DFT results

Task: estimate the GGA-PBEsol result for tetragonal YC2 [I4/mmm] (uniaxial [001] strain of -2%).
Answer: mean atomic volume 13.2 Å³/atom
In experiments on unstrained YC2 (I4/mmm), the volume is 13.95 Å³/atom (diffraction).

Q: What does PET-OMAD-S (machine-learned potential) give for Hf2Ga intermetallic [I4/mcm]?
A: The mean atomic volume is 19.1 Å³/atom.
Measurements on it find a volume of 19.74 Å³/atom (diffraction).

Task: estimate the GGA-PBEsol result for bcc Li.
Answer: mean atomic volume 20.2 Å³/atom
Experimentally, it has a volume of 21.61 Å³/atom (293 K, diffraction).

Task: estimate the GGA-PBE result for hexagonal InN ((0001) plane strained biaxially by +3%).
Answer: mean atomic volume 16.6 Å³/atom
Experiment gives unstrained InN (P63mc) a volume of 15.39 Å³/atom (diffraction).

Task: estimate the WC result for rock-salt SnS [Fm-3m].
Answer: mean atomic volume 23.8 Å³/atom
Experimentally, it has a volume of 24.39 Å³/atom (diffraction).

Task: estimate the LAK result for InBPSb [P3m1].
Answer: mean atomic volume 22.8 Å³/atom

Task: estimate the GGA-PBEsol result for NbSiAs [P4/nmm].
Answer: mean atomic volume 15.8 Å³/atom
Experiment gives it a volume of 16.04 Å³/atom (diffraction).

Task: estimate the r²SCAN result for MoAg intermetallic [Pmma].
Answer: mean atomic volume 16.2 Å³/atom

Q: What does GGA-PBE give for Mg3ZnSe4 [Cm]?
A: The mean atomic volume is 26.0 Å³/atom.

Q: What does r²SCAN give for TiAlN2 [P4/nmm]?
A: The mean atomic volume is 8.9 Å³/atom.

Task: estimate the GGA-PBEsol result for the scandium indium nitride Sc2InN3 [I4/mmm].
Answer: mean atomic volume 11.7 Å³/atom

Q: What does GGA-PBEsol give for the silver antimonide Ag3Sb [P-3m1]?
A: The mean atomic volume is 19.1 Å³/atom.
Experiment gives Ag3Sb (Pmm2) a volume of 18.93 Å³/atom (diffraction).

Task: estimate the PET-OMAD-S+D3(BJ) (machine-learned potential) result for antifluorite Li2Se [Fm-3m].
Answer: mean atomic volume 16.4 Å³/atom
In the lab, it shows a volume of 18.05 Å³/atom (diffraction).

Task: estimate the r²SCAN result for L12 Ni3Ge [Pm-3m] (uniaxial [111] strain of +2.4%).
Answer: mean atomic volume 11.2 Å³/atom

Task: estimate the PET-OMAD-S (machine-learned potential) result for ordered Cd0.5Hg0.5S [P-4m2].
Answer: mean atomic volume 25.0 Å³/atom

Q: What does MS2 give for InScN2 [P-4m2]?
A: The mean atomic volume is 15.0 Å³/atom.